First-principles data

r²SCAN+rVV10 run on KSr2GdTe4 (space group I4/mmm) finished: largest atomic magnetic moment = 7.03 μB, μ_0M = 0.00 T, E(lowest non-FM order) − E(FM) = -5 meV per magnetic atom
r²SCAN+U run on Cd1 O10 P2 V2 (space group P2_1/c, no. 14) finished: formation energy from the elements = -2.39 eV/atom
r²SCAN+rVV10 run on P2 S7 Sn3 (space group R3, no. 146) finished: magnetic moment = 0.00 Bohr magnetons per atom
DFT-r2SCAN run on F3 O3 P1 Te1 (space group Cc, no. 9) finished: V/N = 17.8 Å³ per atom
DFT-r2SCAN run on Cu2HfO4 (space group I41/a) finished: bulk modulus = 220 GPa
r²SCAN+U run on CsCoO2 (space group C2/c) finished: largest atomic magnetic moment = 2.71 μB, μ_0M = 0.00 T, E(lowest non-FM order) − E(FM) = -300 meV per magnetic atom; vs experiment: CsCoO2 (Cmce): ordered moment 2.628 μB (for Co, 300 K, neutron powder diffraction)
r²SCAN+rVV10 run on Mo1 Se3 Si1 (space group P-1, no. 2) finished: V/N = 22.5 Å³ per atom
DFT-r2SCAN run on Be1 Cu1 F6 Tl2 (space group P-1, no. 2) finished: mass per unit volume = 6.31 g cm⁻³, energy of cohesion = 4.11 eV/atom
r²SCANh run on Cr2 O4 Rh1 (space group Fd-3m, no. 227) finished: r²SCANh bandgap E_g = 2.28 eV, E_g,dir − E_g (r2SCANh) = 0.16 eV
DFT-r2SCAN run on Ni7 Sb4 V4 (space group P-42m, no. 111) finished: magnetic moment = 0.00 Bohr magnetons per atom
PBE+D3 run on F4 O2 P2 (space group P2_1/m, no. 11) finished: magnetic moment = 0.00 Bohr magnetons per atom
r²SCAN+U run on lithium iron silicate (space group I-4, no. 82) finished: calculated lowest direct bandgap = 2.84 eV
r²SCAN+D4 run on hexabromodisilane (space group C2/m, no. 12) finished: V/N = 34.1 Å³ per atom; vs experiment: volume 33.76 Å³/atom (173 K, diffraction)
PBE0 run on alpha-quartz silica (space group P3_221, no. 154) finished: DFT-PBE0 energy gap E_g = 8.55 eV; vs experiment: band gap 9.0 eV (quartz, approximate)
DFT-PBE run on LiB (space group P63/mmc) finished: G = 42 GPa, Young's modulus (Y) = 105 GPa
DFT-r2SCAN run on K2 O6 Ru1 Sb1 (space group R-3, no. 148) finished: largest atomic magnetic moment = 1.59 μB, μ_0M = 0.23 T
DFT-r2SCAN run on Hf1 Ir1 Si1 (space group P-62m, no. 189) finished: V/N = 15.6 Å³ per atom
r²SCAN+U run on manganese(II) bromide (space group C2/m, no. 12) (remark: the magnetic order is undecided) finished: largest atomic magnetic moment = 4.58 μB, μ_0M = 0.42 T, E(lowest non-FM order) − E(FM) = -11 meV per magnetic atom; vs experiment: MnBr2 (trigonal, P-3m1): ordered moment 5 μB (for Mn, 1.35 K)
r²SCAN+rVV10 run on KMgBi (space group P4/nmm) finished: magnetic moment = 0.00 Bohr magnetons per atom
DFT-PBE run on NaMnZr2F11 (space group C2/m) finished: formation energy from the elements = -3.37 eV/atom
HSEsol run on LiAg3Sn2Te4 (space group P4mm) finished: formation energy from the elements = -0.33 eV/atom
DFT-HSE06 run on α-lead fluoride (space group Pnma, no. 62) finished: formation energy from the elements = -2.38 eV/atom; vs experiment: formation enthalpy -664 kJ/mol, or -2.294 eV/atom (orthorhombic)
DFT-r2SCAN run on chromium(III) fluoride (space group R-3c, no. 167) finished: formation energy from the elements = -3.10 eV/atom; vs experiment: formation enthalpy -277 kcal/mol (298 K)
DFT-r2SCAN run on KNiCoSe3 (space group C2221) finished: magnetic moment = 0.00 Bohr magnetons per atom